TiMn4In (F-43m) / PET-OMat-S (machine-learned potential) / average volume per atom: 13.3 A^3/atom
PtTi (P213) / r2SCAN / average volume per atom: 16.1 A^3/atom; vs observed: PtTi (Pm-3m): volume 16.26 Å³/atom (diffraction)
Al5GaPBi2Sb3 (Cm) / SevenNet-0 (machine-learned potential) / lowest zone-center optical phonon frequency (negative if imaginary): 40.52 cm⁻¹
W2Mo2CrN5 (P3m1), uniaxial [0001] strain of +1.5% / r2SCAN / cell length a: 2.832 Å / unit cell dimension c: 14.24 Å / volumetric mass density: 11.45 g/cm³ / average nearest-neighbour interatomic distance: 2.144 Å / shortest center-to-vertex distance in the N coordination polyhedron: 2.070 Å / first-shell N bond distance (max.): 2.250 Å
Ca3LuNP2 (Immm) / HSE06 / theoretical band-gap energy: 1.22 eV
MgZnGa2Al2O8 (Imm2), biaxially strained by -0.5% in the (001) plane / HSE06 / theoretical lowest direct band-gap energy E_dir: 5.510 eV / median optical transition energy E_med: 13.62 eV / energy relative to the unstrained structure: 0.434 meV per atom / average in-plane normal stress (+ tensile, − compressive): -1.295 GPa
Cd5BeSSe5 (P3m1) / HSE06 / theoretical band-gap energy: 1.67 eV
ScBiS3 (R3c), biaxially strained by +1% in the (0001) plane / r2SCAN / energy relative to the unstrained structure: 1.490 meV per atom / average in-plane normal stress (+ tensile, − compressive): 1.049 GPa
Hf3Ti2In3 (Immm), shear strain of +2.4% between the [001] and [100] directions / PBEsol / N(E) within ~0.2 eV of E_F: 0.811 states/eV per atom / energy relative to the unstrained structure: 2.708 meV per atom / shear stress: 1.819 GPa
Pd2ScTe3 (P-3m1) / TM (remark: doubtful: it relaxed to a cell whose proportions differ from the given one's by over 8%) / heat of formation: -0.53 eV per atom
MnGe (manganese monogermanide) (P6/mmm), spin-polarized, FM / r2SCAN / N(E) within ~0.4 eV of E_F: 0.357 states/eV per atom / degree of spin polarisation around E_F: -26.29 % / largest single-site spin moment (m_max): 2.471 μB; vs observed: MnGe (P213): ordered moment 1.81 μB (for Mn, in a model of a helix of constant moment, at 1.8 K, by neutron diffraction, on a powder)
Mg2Hg3Te5 (I-4m2) / revM06 / strong-absorption onset (α = 10 μm⁻¹): 2.920 eV / R(589 nm): 21.84 % / real refractive index (589 nm): 2.755 / optical extinction coefficient at a wavelength of 589 nm: 0.000 / real refractive index (193 nm): 2.604 / optical extinction coefficient at a wavelength of 193 nm: 0.995
Ni12AlP3 (P4/mmm) / vdW-DF-C09 (remark: doubtful: it includes the strain energy of another functional's geometry) / heat of formation: -0.38 eV per atom
In3AlP2As2 (P3m1) / r2SCAN / bulk modulus: 67 GPa
FeCo2PtN (P4/mmm), +2% biaxial (001) strain at constant perpendicular cell length / PBEsol (remark: doubtful) / magnetocrystalline anisotropy energy (MAE, easy axis positive): -0.063 meV per atom / MAE per unit volume (positive for easy-axis anisotropy): -0.912 MJ/m³
Lu3CuO6 (P-1) / MACE-MPA-0 (machine-learned potential) / average volume per atom: 12.3 A^3/atom